Calculated properties

Within MS2, perovskite-type Rh3YB is found to have a formation energy of -0.73 eV per atom. Within DFT (PBE), trigonal AgPdAuIn [#156] is found to have a formation energy of -0.12 eV per atom. Within DFT (PBEsol), chalcopyrite cadmium germanium diphosphide [#122] is found to have a formation energy of -0.09 eV per atom. Measurements on it find a formation enthalpy of -97.2 kJ/mol, or -0.252 eV/atom. Within DFT (PBEsol), defect chalcopyrite cadmium aluminum selenide is found to have a formation energy of -0.77 eV per atom. Within DFT (PBEsol), hexagonal Sn3Ag [#187] is found to have a formation energy of 0.02 eV per atom. Within DFT-LDA, tetragonal SnPb2S3 [#139] is found to have a formation energy of -0.66 eV per atom. Within DFT (PBEsol), trigonal Ta2Ru3Ti [#164] is found to have a formation energy of -0.44 eV per atom. Within DFT-LDA, monoclinic BiMg3As [#12] (remark: doubtful: it includes the strain energy of another functional's geometry) is found to have a formation energy of -0.41 eV per atom. Within r²SCAN+rVV10, NaCl-type zinc(II) selenide (remark: doubtful: it includes the strain energy of another functional's geometry) is found to have a formation energy of -0.54 eV per atom. When ZnSe (F-43m) is measured, the formation enthalpy is -164.54 kJ/mol (298 K). trigonal WTaN [#156] was studied in WC, where its formation energy equals -0.59 eV per atom. cristobalite-type boron orthophosphate [#82] was studied in DFT (PBEsol), where its formation energy equals -2.42 eV per atom. tetragonal IrPtRuNb [#99] was studied in DFT (PBE) (remark: doubtful: it includes the strain energy of another functional's geometry), where its formation energy equals -0.19 eV per atom. trigonal GaB2N2P [#156] was studied in DFT (PBE), where its formation energy equals -0.35 eV per atom. rhombohedral In2PN [#160] was studied in DFT (PBE), where its formation energy equals 0.10 eV per atom. trigonal Be2HgP2 [#164] was studied in DFT (r2SCAN), where its formation energy equals -0.01 eV per atom. δ-CuTi was studied in DFT (PBE), where its formation energy equals -0.05 eV per atom. When CuTi (P4/nmm) is measured, the formation enthalpy is -22.2 kJ/mol (powder, calorimetry). Pt2In3 [P-3m1] was studied in DFT (r2SCAN), where its formation energy equals -0.60 eV per atom. rhombohedral ScKTe2 [#166] was studied in LAK, where its formation energy equals -1.37 eV per atom. rhombohedral ordered Mg0.5Cd0.5Se [#166] was studied in DFT (PBEsol), where its formation energy equals -0.85 eV per atom. cubic In2IrLi [#225] was studied in BLYP, where its formation energy equals -0.27 eV per atom. Within DFT (PBEsol), hexagonal RuHf2C [#194] is found to have a formation energy of -0.56 eV per atom. Within DFT (PBE), tetragonal CuNb [#141] (remark: doubtful: it includes the strain energy of another functional's geometry) is found to have a formation energy of 0.21 eV per atom. cubic Ga2Au [#225] was studied in DFT (PBE), where its formation energy equals -0.24 eV per atom. Within rSCAN, tetragonal Ni2HfSi2 [#139] is found to have a formation energy of -0.78 eV per atom. trigonal SnAg2Au [#156] was studied in RPBE, where its formation energy equals 0.05 eV per atom. Within DFT (r2SCAN), cubic AgSc3N [#221] is found to have a formation energy of -1.01 eV per atom. tetragonal SnSi5 [#119] was studied in PET-MAD-S 1.6 (machine-learned potential), where its formation energy equals 0.09 eV per atom. HfWAlC [P-6m2] was studied in DFT (r2SCAN), where its formation energy equals -0.41 eV per atom. tetragonal ordered RuGe0.5Si0.5 [#123] was studied in PET-OMat-S (machine-learned potential), where its formation energy equals -0.41 eV per atom. Within DFT (PBEsol), HfZrB2 [P4/mmm] is found to have a formation energy of -0.42 eV per atom. hexagonal ReB2 [P63/mmc] was studied in PET-OMAD-S (machine-learned potential), where its formation energy equals -0.46 eV per atom. Within DFT-LDA, tetragonal AlGa2P2As [#119] is found to have a formation energy of -0.43 eV per atom.